Calculated properties

With r2SCAN+rVV10, we obtain for CaY3Se4 [Cmmm] a volume of 24.0 A^3/atom.
Calculations on Ta3B4 [Immm, #71] with r²SCAN yield a volume of 10.3 A^3/atom. Measurements on it find a volume of 10.30 Å³/atom (diffraction).
Calculations on TaTiN [P3m1, #156] with r²SCAN yield a volume of 12.8 A^3/atom.
With r²SCAN, we obtain for Ga3AuY2 [P3m1, #156] a volume of 20.7 A^3/atom.
Calculations on AlZr6O [R-3, #148] with r²SCAN yield a volume of 19.8 A^3/atom.
With r2SCAN+rVV10, we obtain for Pr4SiSe3 [I4/mmm] a volume of 27.4 A^3/atom.
With r²SCAN, we obtain for CaPd6Sb4 [P-6m2] a volume of 19.6 A^3/atom.
With HSE06+D3, we obtain for HgAg2GeTe2S2 [C2, #5] a volume of 25.7 A^3/atom.
With r2SCAN+rVV10, we obtain for Bi4Te3 [R-3m, #166] a volume of 35.1 A^3/atom.
With r²SCAN, we obtain for Ca2BN [Pnma, #62] a volume of 17.9 A^3/atom.
Calculations on ZnPt3Hf2 [P4mm, #99] with r²SCAN yield a volume of 17.1 A^3/atom.
With r²SCAN, we obtain for Ta3GeC [Cmcm, #63] a volume of 14.5 A^3/atom.
Calculations on 8H-BaMnO3 [P63/mmc] with r2SCAN+U yield a volume of 13.2 A^3/atom. Experiment gives it a volume of 13.03 Å³/atom (diffraction).
Calculations on MnNi7As2 [I4/mmm] with r²SCAN yield a volume of 12.4 A^3/atom.
With r2SCAN+rVV10, we obtain for Mg2CaH6 [P4/mmm, #123] a volume of 11.7 A^3/atom.
With r²SCAN, we obtain for Ta5Ga3 [I4/mcm] a volume of 16.6 A^3/atom.
Calculations on CdCu2Sm2 [P4/mbm, #127] with r²SCAN yield a volume of 21.9 A^3/atom.
Calculations on stannite copper manganese tin sulfide with r²SCAN yield a volume of 20.3 A^3/atom.
Calculations on PdV2N [P6_3/mmc, #194] with r²SCAN yield a volume of 11.5 A^3/atom.
Calculations on NiMgP4O12 [C2/c, #15] with r2SCAN+U yield a volume of 11.7 A^3/atom.
Calculations on Ru3Mo [P-6m2, #187] with r²SCAN yield a volume of 14.0 A^3/atom.
With r2SCAN+rVV10, we obtain for GdK2Cl5 [Pnma, #62] a volume of 26.2 A^3/atom.
Calculations on Co3MnGe2 [P-3m1, #164] with r²SCAN yield a volume of 11.7 A^3/atom.
With r²SCAN, we obtain for BiZr3 [I-4, #82] a volume of 24.1 A^3/atom.